{"formula": "orthorhombic CuRu₄Ta₃", "sg": "Pmmm, orthorhombic", "case": "+4.5% strain applied along the [001] axis", "xc": "r2SCAN", "density of states within about 0.2 eV of the Fermi level [states/eV per atom]": 0.313, "energy relative to the unstrained cell [meV/atom]": 23.31, "uniaxial stress, positive in tension [GPa]": 11.03}
{"formula": "tetragonal Mo₃Nb₂Ta", "sg": "P4/mmm, tetragonal", "case": "in the TaW₂Mo₃ lattice", "xc": "PBEsol", "resistivity times mean free path, ρλ (along c) [10⁻¹⁶ Ω m²]": 7.079}
{"formula": "triclinic Br₂NbTe₂", "sg": "P1̄, triclinic", "case": "(001) in-plane biaxial strain of +3%", "xc": "TASK", "calculated smallest direct gap [eV]": 0.872}
{"formula": "orthorhombic Ba₂O₃Zn", "sg": "Immm, orthorhombic", "xc": "SevenNet-l3i5 (machine-learned potential)", "lowest optical phonon at the zone centre (negative if imaginary) [cm⁻¹]": 64.22}
{"formula": "tetragonal B₂NRh₂Sr", "sg": "I4/mmm, tetragonal", "case": "pressurized to 10 GPa", "xc": "SevenNet-l3i5 (machine-learned potential)", "remark": "without LO-TO splitting", "highest zone-center phonon [cm-1]": 1159}
{"formula": "NiSn", "sg": "P63/mmc", "case": "+1.5% uniaxial strain along [0001]", "xc": "PET-MAD-S 1.6 (machine-learned potential)", "lowest optical phonon at the zone centre (negative if imaginary) [cm⁻¹]": 134.3}
{"formula": "orthorhombic Ge₂Si₄Ta₂Zr", "sg": "C222, orthorhombic", "xc": "r²SCAN+SOC", "volume [Å³/atom]": 15.6}
{"formula": "Al2Cu", "sg": "Pmmm", "xc": "r2SCAN", "volume [Å³/atom]": 14.3, "measured": "Al2Cu (I4/mcm): volume 14.96 Å³/atom (diffraction)"}